DFT results

Task: estimate the WC result for TlScF₆ (R3̄) (ε_[0001] = +1.2%, uniaxial).
Answer: mean atomic volume 16.3 Å³ per atom

Q: What does r2SCAN meta-GGA give for Au₇Ge (Fm3̄m)?
A: The mean atomic volume is 17.6 Å³ per atom.

Task: estimate the HSE06 hybrid DFT result for Ca₂Ag (I4/mcm).
Answer: mean atomic volume 32.2 Å³ per atom

Task: estimate the mBEEF result for HgBiSb (P3m1).
Answer: mean atomic volume 30.2 Å³ per atom

Task: estimate the HSE12s result for MnPtNi4 (Cmmm) (-0.75% uniaxial strain along [100]).
Answer: mean atomic volume 13.5 Å³ per atom

Q: What does rev-vdW-DF2 give for SnSiGe2 (R3m)?
A: The mean atomic volume is 25.7 Å³ per atom.

Task: estimate the r2SCAN meta-GGA result for Na₂ZnSiS₂Se₂ (Fmm2) (-1.2% equibiaxial strain in (010)).
Answer: mean atomic volume 23.8 Å³ per atom

Q: What does r2SCAN meta-GGA give for Ge₃C (Imm2)?
A: The mean atomic volume is 17.0 Å³ per atom.

Task: estimate the DFT (PBEsol) result for rock-salt BaO (Fm3̄m) (-1% equibiaxial strain in (001)).
Answer: mean atomic volume 20.7 Å³ per atom

Task: estimate the DFT (PBEsol) result for La₃LuO₆ (P3m1) (pressurized to 15 GPa).
Answer: mean atomic volume 13.7 Å³ per atom

Q: What does vdW-DF-cx give for Y2TeH4 (R-3m)?
A: The mean atomic volume is 13.4 Å³ per atom.

Q: What does HSE06 hybrid DFT give for Al₆N₅As (P31m)?
A: The mean atomic volume is 11.9 Å³ per atom.

Q: What does DFT (PBEsol) give for Mg3BN3 (P4/mmm) (at 15 GPa)?
A: The mean atomic volume is 9.6 Å³ per atom.
In the lab, Mg3BN3 (P63/mmc) at ambient pressure shows a volume of 12.46 Å³/atom (diffraction).

Task: estimate the r2SCAN meta-GGA result for ZnGaSbTe (R3m).
Answer: mean atomic volume 28.8 Å³ per atom

Task: estimate the vdW-DF3-opt2 result for Zn₂HfO₄ (Fd3̄m).
Answer: mean atomic volume 11.7 Å³ per atom

Q: What does r2SCAN meta-GGA give for Al₃N₂P (Imm2)?
A: The mean atomic volume is 13.1 Å³ per atom.